Calculated properties

At the GLLB-SC level, Zn4SSe3 (I-42m) shows a calculated band gap of 2.48 eV.
Experiment gives Cd0.5Ca0.5O (alloy, Fm-3m) an optical gap of 2.83 eV. At the GW (G₀W₀@r2SCAN) level, CaCdO2 (calcium cadmium oxide) (P4/mmm) (1 + 1 superlattice) shows a calculated band gap of 1.62 eV.
Experimentally, TaGe1.5Si0.5 (alloy) has a band gap of 0 eV (metallic, no gap). At the LDA (VWN) level, Ta2SiGe3 (Amm2) shows a calculated band gap of 0.00 eV.
At the PBEsol+DMFT level, Ta2MoFe (P4/mmm) shows a calculated band gap of 0.00 eV.
In experiments on SiC (F-43m), the band gap is 2.4 eV (cubic 3C zincblende). At the DFT-HSE06 level, 3C-silicon carbide (F-43m) shows a calculated band gap of 2.22 eV.
At the DFT-HSE06 level, InAlPSb (P-4m2) shows a calculated band gap of 0.94 eV.
According to DFT-PBEsol, Hf3Nb3Si2 (hafnium niobium silicide) (R32) (1 + 1 superlattice) has a calculated band gap of 0.00 eV.
At the DFT-HSE06 level, ZrHfTeSe (Pm) (2 + 2 superlattice) shows a calculated band gap of 0.00 eV.
According to DFT-HSE06, Hg2Cd2SeTe3 (P3m1) (4 + 4 superlattice) has a calculated band gap of 0.19 eV.
At the DFT-PBEsol level, TaCoMo intermetallic (P-4m2) (2 + 2 superlattice) shows a calculated band gap of 0.00 eV.
At the evGW0@PBEsol level, CdMgBeSSe2 (Pmn21) (2 + 2 superlattice) shows a calculated band gap of 2.95 eV.
According to DFT-PBEsol, MgZnPb2Bi4 (P4/mmm) (2 + 2 superlattice) has a calculated band gap of 0.00 eV.
At the DFT (LDA) level, BaCu3Si (P4/nmm) shows a calculated band gap of 0.00 eV.
At the r2SCAN-L level, Zr6SnPb (P-3m1) (2 + 2 superlattice) shows a calculated band gap of 0.00 eV.
At the MN15-L level, BaBiN3 (barium bismuth nitride) (Pm-3m) shows a calculated band gap of 0.00 eV.
At the BEEF-vdW level, MgPtAl intermetallic (P63/mmc) shows a calculated band gap of 0.00 eV.
At the DFT-HSE06 level, NiRuAl3 intermetallic (Cmmm) (1 + 1 superlattice) shows a calculated band gap of 0.00 eV.
At the HSE12 level, SnZnAsP (I212121) (1 + 1 superlattice) shows a calculated band gap of 1.45 eV.
Measurements on MgO (Fm-3m) find a band gap of 8.0 eV (NaCl type). According to PBEsol0, MgO (Fm-3m) has a calculated band gap of 7.43 eV.
At the DFT-PBEsol level, NbWFe2Co8 intermetallic (P-4m2) (1 + 1 superlattice) shows a calculated band gap of 0.00 eV.
At the M08-HX level, InAsSSe2 (P3m1) shows a calculated band gap of 2.91 eV.
According to r2SCAN+rVV10, ZrCoGe (zirconium cobalt germanide) (Pnma) has a calculated band gap of 0.00 eV.
At the DFT-PBEsol level, zircon-type yttrium chromate(V) shows a calculated band gap of 0.00 eV.
At the WC level, SnGeO4 (I-4m2) shows a calculated band gap of 1.46 eV.